First-principles data

spinel cadmium thiochromite was studied in PBE, where its maximum local spin moment equals 2.923 μ_B. In the lab, it shows an ordered moment of 3 μB (normal cubic spinel, single crystal, for Cr, 2 K, SQUID magnetometry). LaSc2RuO6 in R3 was studied in r2SCAN, where its maximum local spin moment equals 0.625 μ_B.